Computed values

r2SCAN+rVV10 run on Tl3OBr [P63/mmc] finished: E_form = -0.8 eV/atom
DFT-r2SCAN run on BaIrB2 [Amm2] finished: E_form = -0.2 eV/atom
r2SCAN+rVV10 run on calcite lutetium borate, (01-12) face finished: surface energy σ = 1.3 J/m²
r2SCAN+rVV10 run on tetragonal pentamolybdenum trisilicide [I4/mcm], (101) face finished: surface energy σ = 2.8 J/m²
DD-r2SCANH run on LiAl3B2O8 [P21/c] finished: computed band gap = 10.7 eV
r2SCAN-D4 geometry with van der Waals radii run on Ni(pyrazine)2ZrF6 at +2% strain finished: pore limiting diameter (PLD) = 3.16 Å
DFT-r2SCAN run on tetragonal YOCl [P4/nmm], face: (0 0 1) finished: average surface energy γ_avg of the Wulff particle = 0.37 J/m², relative area of the most exposed facet family in the Wulff construction = 68 %, equilibrium morphology flatness = 5.08, elongation of the equilibrium crystal shape = 1, sphericity of the Wulff shape = 0.62, formation energy of a 5-nanometer particle = -3.348 eV/atom
r2SCAN+rVV10 run on NaLiPt2Al2 [P-3m1] finished: E_form = -0.7 eV/atom
DFT-PBE run on YNi [Pm-3m], (110) face, no spin finished: electron work function = 3.1 eV
Our DFT code (PBEsol) run on Si: the Si(001) surface with 1 As, 2 Cl and 2 H added, structure 2ea2e0 finished: energy change from the start = -0.81 eV
DFT-r2SCAN run on Y2ThPd [Pnma] finished: E_form = -0.4 eV/atom
DFT-r2SCAN run on K2WO4 [C2/m] finished: atomic volume = 18 Å3/atom; vs expt.: volume = 18.36 Å³/atom (diffraction)
DFT-r2SCAN run on Mg2Ga [I4/mcm], (112) face finished: surface energy σ = 0.8 J/m²
DFT-r2SCAN run on Zr3Si4Te2 [I4/mmm] finished: atomic volume = 22 Å3/atom
DFT-r2SCAN run on K2Cu9S6 [Pmm2] finished: ρ_calc = 4.54 g/cm³, atomisation energy per atom = 3.68 eV/atom, density of states at the Fermi energy = 0.209 per eV per atom
DFT-r2SCAN run on CaAcSi [P63/mmc], (10-10) surface (remark: perhaps lowered by a distortion) finished: surface energy σ = 0.7 J/m²
DFT-r2SCAN run on TbRu2Si2 [I4/mmm] finished: ρ_calc = 8.36 g/cm³, formation energy ΔEcp relative to the most competing phases = -176 meV per atom, density of states at the Fermi energy = 0.42 per eV per atom
DFT-r2SCAN run on TiRh2Cu [P4/mmm], (111) face finished: electron work function = 4.8 eV
DFT-r2SCAN run on Na2Ti3O7 [P21/m] finished: E_form = -3.0 eV/atom; vs expt.: formation enthalpy = -3489.5 kJ/mol (298 K)
r2SCAN+rVV10 run on Ac2IF5 [P-3m1] finished: energy gain upon hole self-trapping = 0.49 eV, STH level depth = 1.60 eV
DFT-r2SCAN run on Pt4Al3Ge [R3] finished: net magnetic moment μ = 0.0 μ_B/atom
DFT-r2SCAN run on Ru5Ir3B4 [P-6m2] finished: atomic volume = 11 Å3/atom
VASP (PBEsol, Makov-Payne) run on HfO2 with a vacant 4-coordinated lattice site at Δμ(O) = −3 eV (remark: Fermi level 2 eV below the conduction edge) finished: defect formation energy = 2.55 eV
VASP (PBEsol) run on Si, doped with 10^20 cm⁻³ Ga, grown at 800 °C finished: log₁₀(p/cm⁻³) = 20.00, common logarithm of the compensating charge per cubic centimetre = 13.25, chemical-potential supersaturation = 0.107 eV
DD-r2SCANH with spin-orbit coupling run on HgAlF5 [C2/c] finished: computed band gap = 7.9 eV
VASP (PBEsol with hybrid band edges) run on crystal of SnSe grown at anion share 1 and a temperature of 500 °C, with sodium doping of 10^20.03 per cm³ finished: log₁₀(p/cm⁻³) = 20.03, common logarithm of the compensating charge per cubic centimetre = 16.18, chemical-potential supersaturation = -0.00893 eV
G0W0 from r2SCAN run on elpasolite Cs2LiLuCl6 finished: computed direct–fundamental quasiparticle gap difference (G₀W₀, electron–hole interaction neglected) = 0.00 eV
DFT-r2SCAN run on CaNH [P4/nmm] finished: net magnetic moment μ = 0.0 μ_B/atom
Our DFT code (rVV10) run on tetrazine-pillared Rh2 bis(fumarate) framework finished: E_bind(CF4) = 26.8 kJ/mol, mass density (ρ) = 1.10 g/cm³, Di = 7.05 Å, limiting pore diameter = 5.5 Å
DFT-PBE run on CsNi2S2 [I4/mmm], (112) face finished: surface energy σ = 0.2 J/m²
VASP (PBE-D3) run on LAU-type SiO2 at 250 K and 3 bar, Kr alone finished: guest diffusion barrier = 6.52 RT, decimal logarithm of the adsorption Henry coefficient in mmol·g⁻¹·bar⁻¹ = 1.81
r2SCAN+rVV10 run on RbNaO [P4/nmm], (100) face finished: IP from the functional used for the slab = 2.80 eV, χ (same functional as the slab calculation) = -0.18 eV